- Co4 Mn3 P4 W1 in Pm, biaxially strained by +2.25% in the (100) plane: PBE magnetization M 0.9 μ_B/atom
- Hf1 O6 Pb2 Ru1 in Fm-3m: PW91 magnetization M 0.2 μ_B/atom
- Ba4 Mn1 O10 Ti2 in I4/mmm: PBE+U magnetization M 0.2 μ_B/atom
- tetragonal spinel Mn<sub>3</sub>O<sub>4</sub>, biaxially strained by +1% in the (100) plane: HSE06 (remark: not the ground state) magnetization M 1.9 μ_B/atom [expt.: unstrained Mn3O4 (spinel, I41/amd): saturation moment per atom 0.2643 μB (single crystal, magnetometry)]
- Al2 O6 Ru1 Sc1 in R3: revPBE magnetization M 0.1 μ_B/atom
- Ba3 Co1 Ge5 O14 in P321: r2SCAN magnetization M 0.1 μ_B/atom
- Mo6NiS8 in R-3, at 8 GPa: PBEsol magnetization M 0.0 μ_B/atom
- CdCoF4 in I41/a: r2SCAN magnetization M 0.0 μ_B/atom
- Ag1 F11 Ti1 V2 in C2/m: PBE+U magnetization M 0.0 μ_B/atom
- Fe2 Sb1 in P4/nmm: r2SCAN magnetization M 1.8 μ_B/atom
- Cr4 N5 V1 in R-3m: TPSS (remark: doubtful) magnetization M 0.9 μ_B/atom
- Nb1 O6 Ru1 Sr2 in I4/m, biaxially strained by -1.5% in the (001) plane: optB88-vdW magnetization M 0.1 μ_B/atom